Within SevenNet-0 (machine-learned potential), orthorhombic Sn$_2$SbTe$_4$ in Fdd2, no. 43 is found to have an atomic volume of 36.2 Å^3/atom.
Within PET-MAD-S 1.6+D3(BJ) (machine-learned potential), RaCa2As2 in P-3m1 is found to have an atomic volume of 33.9 Å^3/atom.
Au5AgSb in P4/mmm was studied in r2SCAN, where its atomic volume equals 19.7 Å^3/atom.
Nb2C in P-3m1 was studied in vdW-DF2, where its atomic volume equals 14.9 Å^3/atom.
Within PET-OMat-S (machine-learned potential), Cu5CoPt2Ni6 in Cm is found to have an atomic volume of 12.0 Å^3/atom.
Within PBEsol, monoclinic Ga$_6$PAs$_5$ in Cm, no. 8 is found to have an atomic volume of 22.2 Å^3/atom.
Within r2SCAN, rhombohedral PtNi$_2$Si$_3$ in R3m, no. 160 is found to have an atomic volume of 13.6 Å^3/atom.
MgZrIrIn in F-43m was studied in r2SCAN, where its atomic volume equals 17.9 Å^3/atom.
Within LDA, rhombohedral Sb$_3$Se$_4$ in R$\bar{3}$m, no. 166 is found to have an atomic volume of 25.6 Å^3/atom.
triclinic ordered HfPt$_2$Se$_4$Te$_{0.5}$S$_{1.5}$ in P1, no. 1 was studied in rev-vdW-DF2, where its atomic volume equals 22.7 Å^3/atom.
Within r2SCAN, monoclinic ordered BeSiAs$_{1.5}$P$_{0.5}$ in C2, no. 5 is found to have an atomic volume of 18.3 Å^3/atom.
Within PBEsol, monoclinic Cd$_2$Sn$_2$Bi$_3$Sb in C2, no. 5 is found to have an atomic volume of 36.5 Å^3/atom.
Ti2Ni in I4/mmm was studied in MACE-MPA-0 (machine-learned potential), where its atomic volume equals 14.8 Å^3/atom. Measurements on Ti2Ni (Fd-3m) find a volume of 15.11 Å³/atom (diffraction).
Within Stillinger-Weber (force field), monoclinic ordered Cd$_{0.4}$Hg$_{0.6}$S$_{0.4}$Te$_{0.6}$ in Cm, no. 8 is found to have an atomic volume of 29.9 Å^3/atom.
monoclinic AgZnInSe$_3$ in Cm, no. 8 was studied in PBEsol, where its atomic volume equals 25.6 Å^3/atom.
C14 TaV$_2$ was studied in r2SCAN, where its atomic volume equals 14.9 Å^3/atom. Experimentally, TaV2 (Fd-3m) has a volume of 15.29 Å³/atom (diffraction).
trigonal BaSrPt in P3m1, no. 156 was studied in SevenNet-0 (machine-learned potential), where its atomic volume equals 46.9 Å^3/atom.
monoclinic Na$_2$CdSiSe$_3$S in Cm, no. 8 was studied in AM05, where its atomic volume equals 23.2 Å^3/atom.
monoclinic Ba$_4$SnTe$_3$S$_{12}$ in Pm, no. 6 was studied in PET-OMat-S (machine-learned potential), where its atomic volume equals 29.1 Å^3/atom.
Within HSE06, CsLaS2 in R-3m is found to have an atomic volume of 32.7 Å^3/atom.
Within PBEsol, rock-salt PuBi (remark: not the ground state) is found to have an atomic volume of 31.3 Å^3/atom.
tetragonal Hf$_5$Zn$_3$ in P4/mmm, no. 123 was studied in r2SCAN, where its atomic volume equals 19.1 Å^3/atom.
tetragonal Pd$_4$Ag$_3$ in I4/mmm, no. 139 was studied in EAM (force field), where its atomic volume equals 15.7 Å^3/atom.
tetragonal BaZnS$_2$ in P4$_2$/m, no. 84 was studied in r2SCAN, where its atomic volume equals 32.1 Å^3/atom.
Within PBEsol, orthorhombic AgGa$_2$AsSe$_2$ in F222, no. 22 is found to have an atomic volume of 23.8 Å^3/atom.
monoclinic La$_4$SeS$_3$O$_4$ in Cm, no. 8 was studied in SevenNet-l3i5 (machine-learned potential), where its atomic volume equals 20.0 Å^3/atom.
monoclinic ordered W$_{0.4}$Mo$_{0.6}$Se$_2$ in Cm, no. 8 was studied in rVV10, where its atomic volume equals 21.3 Å^3/atom.
Within r2SCAN, cubic Ba$_2$TiSnO$_6$ in Fm$\bar{3}$m, no. 225 is found to have an atomic volume of 13.4 Å^3/atom.
Within HSE06, triclinic ordered NaInAs$_{0.5}$P$_{0.5}$ in P$\bar{1}$, no. 2 is found to have an atomic volume of 26.2 Å^3/atom.
rhombohedral InBi$_2$Te$_4$ in R$\bar{3}$m, no. 166 was studied in r²SCAN+D3(BJ), where its atomic volume equals 33.2 Å^3/atom.
Within GAM, cubic ordered In$_{0.75}$Ga$_{0.25}$Se in Pm$\bar{3}$m, no. 221 is found to have an atomic volume of 27.5 Å^3/atom.
rhombohedral ordered Cd$_{0.6}$Hg$_{0.4}$S$_{0.4}$Te$_{0.6}$ in R3m, no. 160 was studied in PET-OMat-S (machine-learned potential), where its atomic volume equals 32.4 Å^3/atom.